DFT results

compound, space group, system, method, result, experiment
CuGaBr4, "P-42c, No. 112", -, HSEsol, cell volume per atom 29.0 Å3/atom, -
Pt2CuZn, I4/mmm, -, r2SCAN+rVV10, cell volume per atom 13.6 Å3/atom, -
Na2TiN2, "P4/nmm, No. 129", -, DFT (r2SCAN), crystallographic density D_x 3.31 g/cm^3; cohesive energy 4.15 eV atom⁻¹, -
Na3Cu4O8, "P-1, No. 2", -, DFT (r2SCAN), ΔH_f -0.98 eV atom⁻¹, -
LiMgMn2S4, "Pmn21, No. 31", -, DFT (r2SCAN), crystallographic density D_x 2.65 g/cm^3; cohesive energy 3.88 eV atom⁻¹; DOS at the Fermi level 0.27 per eV per atom, -
Mo3CP, Cmcm, -, DFT (r2SCAN), total magnetic moment per atom 0.00 μB per atom, -
NaAuF6, "Fm-3m, No. 225", -, DFT (r2SCAN), crystallographic density D_x 3.82 g/cm^3; energy relative to competing phases 27 meV per atom; cohesive energy 2.82 eV atom⁻¹, -
KRu2As2, "I4/mmm, No. 139", -, r2SCAN+rVV10, calculated electronic band gap 0.00 eV, -
CsRhF7, "C2/m, No. 12", -, DFT (r2SCAN), cell volume per atom 17.9 Å3/atom, -
sodium gallate (NaGaO2), "Pna21, No. 33", -, DFT-PBE, cell volume per atom 13.7 Å3/atom, volume = 13.12 Å³/atom (diffraction)
NaLiBa2F6, "P21/c, No. 14", -, DFT (r2SCAN), total magnetic moment per atom 0.00 μB per atom, -
LaRh3B2, "P6/mmm, No. 191", spin-paired calculation, DFT (r2SCAN), crystallographic density D_x 9.52 g/cm^3; cohesive energy 6.16 eV atom⁻¹; DOS at the Fermi level 0.48 per eV per atom, -